Computed values

Calculations on K₂Cr₂O₇ [C2/c] with hybrid DFT (HSE06) yield a theoretical least direct gap of 4.23 eV. With hybrid DFT (HSE06), we obtain for BeTe [F-43m] a theoretical least direct gap of 4.49 eV and a theoretical band gap with spin-orbit coupling of 2.38 eV. As measured, it has a smallest direct gap of 4.1 eV (zinc blende, 300 K, optical reflection) and a band gap of 2.7 eV (zincblende).